Relaxed structures from a DFT study of Cu on Al's site in MgAl2O4 (Fd-3m)

They can include metastable forms and reference structures, such as a clean host or a free molecule. Learned potentials proposed many of the starting structures, and made any amorphous part.

A periodic cell (Al23CuMg12O48, charge +2), relaxed in DD-RSH-CAM with forces of up to 0.14 eV/Å left:
84
Lattice="-8.0847 -4.0424 4.0424 -4.0424 4.0424 8.0847 -4.0424 8.0847 -4.0424" pbc="T T T"
O -5.914 6.164 -1.909
Al -4.02 6.152 -1.922
O -10.002 3.937 -0.098
O -4.156 6.166 -0.086
O -5.947 7.956 -0.109
Al -2.024 2.016 0.012
Al -8.069 4.051 -0.006
Al -6.077 6.059 0.002
O -3.922 1.904 0.113
O -6.172 4.155 0.108
O -7.978 5.94 0.1
Mg -7.046 1.003 1.028
Mg -11.138 5.074 1
Mg -7.058 9.108 0.997
O -3.924 0.106 1.904
O -10.212 1.915 1.926
O -2.142 1.9 1.907
O -7.976 4.144 1.899
O -6.203 5.942 1.907
Al -2.034 0.003 2.026
Al -4.044 2.016 2.034
Al -6.065 4.028 2.034
Al -8.11 6.013 1.98
O -8.194 -0.103 2.133
Al -10.02 0.02 2.118
O -5.945 2.135 2.14
O -12.236 3.937 2.136
O -4.166 3.929 2.147
O -10.007 6.162 2.131
O -8.224 7.94 2.102
Mg -5.058 -1.012 3.017
Mg -5.008 6.986 2.968
Mg -9.079 3.038 3.06
O -8.215 -1.897 3.923
O -10.005 -0.103 3.944
O -4.162 2.127 3.94
O -5.959 3.92 3.942
O -8.227 6.132 3.911
O -10.036 7.94 3.915
Al -6.066 2.011 4.042
Al -4.049 4.029 4.047
Al -10.159 6.013 4.028
Cu -8.181 7.988 3.957
Al -8.076 -0.003 4.062
Al -12.145 4.05 4.069
O -6.184 0.097 4.153
O -7.971 1.894 4.167
O -10.24 4.144 4.163
O -12.038 5.94 4.161
O -6.198 8.248 4.215
O -7.921 9.962 4.217
Mg -11.11 1.003 5.092
Mg -7.062 5.036 5.076
Mg -11.141 9.107 5.08
O -10.231 5.941 5.935
O -7.923 8.248 5.94
Al -6.113 -0.027 6.025
O -7.985 0.097 5.955
O -6.182 1.872 5.956
O -3.937 4.149 5.966
O -12.03 4.155 5.967
Al -8.096 2.011 6.072
Al -10.104 4.028 6.074
Al -12.137 6.059 6.061
O -9.998 2.135 6.193
O -8.196 3.92 6.179
O -14.047 6.163 6.224
O -5.964 6.21 6.174
O -12.247 7.956 6.191
Mg -5.132 3.065 7.006
Mg -9.121 -1.012 7.08
Mg -9.17 6.985 7.131
O -8.199 2.127 7.976
O -9.992 3.929 7.973
O -12.224 6.166 7.983
Al -10.104 2.016 8.095
Al -8.091 4.029 8.089
Al -14.06 6.152 8.118
O -10.234 0.106 8.215
O -12.025 1.904 8.217
O -6.172 4.149 8.201
O -10.231 1.9 9.996
Al -10.113 0.003 10.104
Al -12.127 2.016 10.114

A periodic cell (Al23CuMg12O48, charge +2), relaxed in DD-RSH-CAM:
84
Lattice="-8.0847 -4.0424 4.0424 -4.0424 4.0424 8.0847 -4.0424 8.0847 -4.0424" pbc="T T T"
Al -4.027 6.102 -1.966
O -5.935 6.173 -1.895
O -9.982 3.929 -0.108
O -4.16 6.175 -0.087
O -5.965 7.96 -0.096
Al -2.03 2.018 0.013
Al -8.078 4.021 -0.015
Al -6.061 6.056 0.01
O -3.934 1.904 0.115
O -6.191 4.159 0.122
O -7.982 5.948 0.098
Mg -7.059 0.999 1.017
Mg -11.145 5.034 0.994
Mg -7.01 9.172 0.967
O -3.93 0.101 1.908
O -10.215 1.912 1.923
O -2.149 1.896 1.915
O -7.987 4.137 1.918
Al -8.118 5.964 1.934
O -6.224 5.952 1.921
Al -2.031 0.002 2.02
Al -4.051 2.013 2.021
Al -6.062 4.028 2.03
O -8.195 -0.11 2.143
Al -10.067 0.015 2.071
O -5.953 2.13 2.146
O -10.011 6.155 2.127
O -12.247 3.929 2.156
O -4.171 3.924 2.151
O -8.256 7.909 2.159
Mg -5.07 -1.014 3.006
Mg -5.039 7.051 3.017
Mg -9.084 2.999 3.054
O -8.209 -1.906 3.929
O -9.996 -0.11 3.944
O -4.172 2.127 3.941
O -5.965 3.923 3.939
O -8.258 6.192 3.88
O -9.979 7.909 3.882
Al -8.104 -0.009 4.034
Al -6.07 2.015 4.042
Al -10.204 5.964 4.02
Al -12.153 4.021 4.06
Al -4.047 4.044 4.051
Cu -7.997 8.171 4.141
O -6.176 0.091 4.155
O -7.964 1.885 4.174
O -10.22 4.136 4.151
O -12.04 5.948 4.156
O -6.143 8.218 4.183
O -7.951 10.027 4.187
Mg -11.121 0.999 5.079
Mg -7.004 5.007 5.135
Mg -11.172 9.172 5.128
O -12.017 4.159 5.948
O -10.218 5.952 5.915
Al -6.157 -0.033 5.981
O -7.983 0.09 5.962
O -6.173 1.861 5.965
O -3.941 4.152 5.96
O -7.955 8.218 5.996
Al -8.096 2.015 6.068
Al -10.109 4.028 6.076
Al -12.128 6.056 6.077
O -9.992 2.131 6.186
O -8.2 3.923 6.173
O -14.033 6.173 6.203
O -5.955 6.201 6.184
O -12.235 7.96 6.173
Mg -9.132 -1.014 7.068
Mg -5.075 3.035 7.064
Mg -9.121 7.051 7.099
O -8.198 2.127 7.966
O -9.987 3.924 7.966
O -12.225 6.174 7.978
Al -10.118 2.013 8.087
Al -8.087 4.044 8.092
Al -14.105 6.102 8.111
O -10.23 0.101 8.209
O -12.023 1.904 8.204
O -6.178 4.152 8.197
O -10.223 1.896 9.989
Al -10.118 0.002 10.108
Al -12.126 2.018 10.109
